First-principles data

ZrSiO4 (P2) was studied in rigid-ion Morse (force field), where its cell volume per atom equals 17.0 A^3/atom. In the lab, ZrSiO4 (I41/amd) shows a volume of 10.88 Å³/atom (diffraction). Ru2MoNb (P4/mmm) (biaxial ε_∥ = +1.5%, (100) plane) was studied in GGA-PBEsol (remark: without LO-TO splitting), where its highest Γ-point phonon frequency equals 205 1/cm. Within r²SCAN, W7Ru (Im-3m) is found to have a mean density of states in a window of roughly ±0.2 eV centred on E_F of 0.693 states/eV per atom. Sn2HfGeO8 (Pm) was studied in GGA-PBEsol, where its K_0 equals 168 GPa.